DFT results

Q: What does r2SCAN give for Hf2CoAs (space group P21/m, monoclinic)?
A: The formation energy from the elements is -0.76 eV atom⁻¹.

Q: What does r2SCAN give for chalcopyrite ZnGeAs2 (space group I-42d, tetragonal)?
A: The volume is 22.5 Å3/atom.
Experimentally, ZnGeAs2 (I-42d) has a volume of 22.40 Å³/atom (diffraction).

Q: What does HSE06 give for Li3AlO3 (space group P-31m, trigonal)?
A: The calculated band gap E_g is 6.35 eV.

Task: estimate the r²SCAN+rVV10 result for Cs4Ra2SnAs4 (space group Cc, monoclinic).
Answer: volume 40.1 Å3/atom

Q: What does r²SCAN+rVV10 give for Ge2As2Te5 (space group P-3m1, trigonal)?
A: The magnetic moment is 0.00 μB per atom.

Q: What does HSE06 give for K2AlCl4F (space group P4/mmm)?
A: The calculated lowest direct bandgap is 6.46 eV.

Q: What does r2SCAN give for SrVMnB6 (space group Imm2, orthorhombic) (spin polarisation off)?
A: The calculated band gap E_g is 0.00 eV.

Task: estimate the r2SCAN result for RbCu4Se4 (space group Cmmm, orthorhombic).
Answer: magnetic moment 0.00 μB per atom

Q: What does r2SCAN give for KSbF6 (space group Ia-3, cubic)?
A: The magnetic moment is 0.00 μB per atom.

Task: estimate the r2SCAN result for NaCu2GeO4 (space group I-42m, tetragonal).
Answer: largest atom-resolved magnetic moment 0.37 μB, volume magnetization μ_0M 0.13 T, Fermi-level spin polarization magnitude 100 % and lowest energy among non-FM spin configurations, referenced to FM 12 meV per magnetic atom

Q: What does r²SCAN+rVV10 give for K2SrCr2O8 (space group R-3m, rhombohedral)?
A: The crystal density is 3.50 g/cc, the energy relative to competing phases is -14 meV atom⁻¹ and the E_coh is 5.01 eV atom⁻¹.

Q: What does r²SCAN+rVV10 give for tolbachite (CuCl2) (space group C2/m, monoclinic)?
A: The crystal density is 3.51 g/cc, the energy relative to competing phases is -157 meV atom⁻¹ and the E_coh is 3.06 eV atom⁻¹.
When it is measured, the density is 3386 kg/m³, or 3.386 g/cm³ (298 K) and the cohesive energy is 2.85 eV per atom (heats of formation).

Q: What does r2SCAN give for LaCoNi4 (space group P6/mmm)?
A: The volume is 14.0 Å3/atom.

Q: What does HSE06 give for Te3O8 (space group C2)?
A: The calculated lowest direct bandgap is 3.39 eV.

Q: What does r2SCAN give for Ni3PbC (space group Pm-3m, cubic)?
A: The Ni d-band centre (occupied states only) is -2.21 eV.

Task: estimate the r2SCAN result for Mn4Pd5Sn4 (space group P-4m2).
Answer: largest atom-resolved magnetic moment 4.15 μB, volume magnetization μ_0M 0.79 T, Fermi-level spin polarization magnitude 12 % and lowest energy among non-FM spin configurations, referenced to FM 8 meV per magnetic atom

Q: What does r²SCAN+rVV10 give for TlMn3AlO8 (space group R3m, rhombohedral) (remark: the magnetic order is undecided)?
A: The magnetic moment is 0.69 μB per atom.

Task: estimate the HSE06 result for BaSc2ZrSe6 (space group P312).
Answer: calculated lowest direct bandgap 2.40 eV

Q: What does r²SCAN+rVV10 give for Si2O3(OH)2·2H2O (space group Cc, monoclinic)?
A: The volume is 12.0 Å3/atom.

Q: What does PBE give for ZrCl4 (space group P2/c)?
A: The volume is 35.8 Å3/atom.
Experimentally, ZrCl4 (Pa-3) has a volume of 27.48 Å³/atom (diffraction).

Task: estimate the PBE result for TiTa2V6 (space group I41/amd, tetragonal).
Answer: magnetic moment 0.00 μB per atom

Task: estimate the r2SCAN result for TaFe4As2 (space group P42/mnm, tetragonal).
Answer: crystal density 9.88 g/cc, energy relative to competing phases 210 meV atom⁻¹, E_coh 4.65 eV atom⁻¹ and Fermi-level density of states 0.65 per eV per atom

Task: estimate the r2SCAN result for IrAsSe (space group P213, cubic).
Answer: crystal density 10.79 g/cc and E_coh 4.78 eV atom⁻¹
Experiment gives IrAsSe (pyrite-type derivative) a density of 10.97 g/cm³ (298 K, X-ray density).

Q: What does r²SCAN+rVV10 give for NaGaBr2Cl2 (space group Cmcm, orthorhombic)?
A: The crystal density is 3.00 g/cc, the energy relative to competing phases is 37 meV atom⁻¹ and the E_coh is 3.06 eV atom⁻¹.